DFT results

| compound | space group | case | theory | remark | result | measured |
|---|---|---|---|---|---|---|
| ordered Sc0.5Al0.5N | No. 6 | substitutional Si on the N site (site 3 of 6), 1 in 12 | optB86b-vdW | doubtful: it includes the strain energy of another functional's geometry | substitution energy E_sub 7.9 eV | - |
| TaVFe4 | F-43m | Ru substituting for Fe, 1 in 16 | PBEsol | doubtful | substitution energy E_sub 0.4 eV | - |
| MgCoNi2C | No. 123 | neutral vacancy on the C sublattice, 30-atom cell, from the pure elements | r2SCAN | - | defect formation energy 0.1 eV | - |
| clinopyroxene CaZnGe2O6 | C2/c | (001) surface, 5.2 Å film | HSE06 | - | calculated bandgap energy 4.0 eV | - |
| Cd5S2Se3 | Imm2 | - | HSEsol | - | calculated bandgap energy 1.5 eV | - |
| Sb4Se3Te3 | Cm | - | rev-vdW-DF2 | - | lattice constant a 7.262 Å; unit cell dimension b 4.188 Å; c-axis lattice parameter 19.70 Å; crystal density 6.183 g/cm^3; mean nearest-neighbour (NN) spacing 2.939 Å; avg. distance from Se to its 3 NNs 2.849 Å | - |
| MgNi2IrO6 | No. 146 | substitutional Sn on the Ni site (site 1 of 2), 1 in 8 | r2SCAN | doubtful | substitution energy E_sub -1.7 eV | - |
| Zr4InC2S | No. 187 | neutral vacancy on the Zr sublattice (site 1 of 2), 32-atom cell | r2SCAN | - | average outward displacement of the defect's nearest neighbors 0.127 Å; displacement d_max of the most displaced host atom 0.127 Å | - |
| La2Pt6Pd2P | No. 8 | neutral vacancy on the Pt sublattice (8-fold site), 33-atom cell, from the pure elements | PBEsol | - | defect formation energy 2.1 eV | - |
| Pb2MoO5 | No. 107 | - | r2SCAN+rVV10 | - | median optical transition energy E_med 6.350 eV | - |
| ScTi2Ru3 | No. 123 | - | PBEsol | - | B_0 203 GPa | - |
| TiV2Ir(1 1 0) slab | No. 216 | 4.3 Å film | r2SCAN | - | density of states within about 0.2 eV of the Fermi energy 1.077 states/eV per atom | - |
| BiI2Br | No. 1 | - | PET-OMAD-S+D3(BJ) (machine-learned potential) | - | B_0 16 GPa | - |
| Ti3Mo2Pt | No. 65 | - | EAM (force field) | without LO-TO splitting | highest-frequency Γ mode without LO–TO splitting 276 1/cm | - |
| BaMgAg | No. 62 | - | HSE12s | - | density of states within about 0.4 eV of the Fermi energy 0.612 states/eV per atom | - |
| La2Zn3MnGe4 | No. 115 | neutral H at an interstitial site, 30-atom cell | HSE06 | - | density of states within about 0.4 eV of the Fermi energy 0.263 states/eV per atom; degree of spin polarisation around E_F -30.80 %; net spin magnetisation per cell 11.3 Bohr magnetons; max. atomic spin moment m_s 4.110 Bohr magnetons | - |
| HfTi2Te6 | P-31m | sheet, 2 layers | SCAN+rVV10 | - | density of states within about 0.2 eV of the Fermi energy 0.389 states/eV per atom | - |
| CaGe2O5 | No. 2 | substitutional H on the O site (site 1 of 5), 1 in 20 | PBEsol | - | substitution energy E_sub 4.1 eV | - |
| Ti6Ga2As(10-10) slab | No. 189 | 18.1 Å film | rMS-RPBEl | doubtful: it includes the strain energy of another functional's geometry | surface energy per unit area 2.2 J/m² | - |
| Pt3S2Se2Te2 | Cm | (010) surface, 7.7 Å film | r2SCAN | - | work function φ 5.2 eV | - |
| PtZnIn | F-43m | (110) surface, 8.7 Å film | r2SCAN | - | work function φ 4.4 eV | - |
| Ta4B3Sn | No. 194 | neutral vacancy on the Ta sublattice (6-fold site), 48-atom cell | TM | - | density of states within about 0.4 eV of the Fermi energy 0.295 states/eV per atom | - |
| InGaSTe | No. 164 | nanosheet, 2 layers | rVV10 | - | valence band maximum below the vacuum level 4.9 eV | - |
| YCuBi2 | No. 129 | - | HSE06 | doubtful | density of states within about 0.2 eV of the Fermi energy 0.276 states/eV per atom | - |
| ordered Sr0.25Ca0.75Pt2 | No. 8 | - | optB88-vdW | - | density of states within about 0.4 eV of the Fermi energy 0.570 states/eV per atom | - |
| ZrS2 | No. 166 | nanosheet, 3 layers | HSE06+D3 | - | calculated bandgap energy 1.8 eV | bulk ZrS2 (1T, P-3m1): band gap 1.7 eV |
| YAgSe2(0 0 1) slab | No. 19 | 6.8 Å film | HSE03 | - | calculated minimum vertical band gap 3.158 eV | - |
| Cs5AgBr4 | No. 139 | - | PBEsol+D3 | - | effective mass of electrons 0.38 m₀ | - |
| L12 CrPt3 | No. 221 | substitutional Co on the Pt site, 1 in 24 | HSE06 | doubtful: the cells may be in different spin or electronic states, so their differences needn't come from the stated change | density of states within about 0.4 eV of the Fermi energy 0.545 states/eV per atom; degree of spin polarisation around E_F 20.23 %; net spin magnetisation per cell 29.71 Bohr magnetons | - |
| Hf3Zr3Ti2N8 | No. 8 | - | rev-vdW-DF2 | - | density of states within about 0.4 eV of the Fermi energy 0.366 states/eV per atom | - |
| Ga3Bi | No. 194 | - | r2SCAN | doubtful | density of states within about 0.2 eV of the Fermi energy 0.348 states/eV per atom | - |
| Mo2SeS3 | Pm | sheet, 3 layers | r2SCAN+rVV10 | doubtful | electron affinity 5.0 eV | - |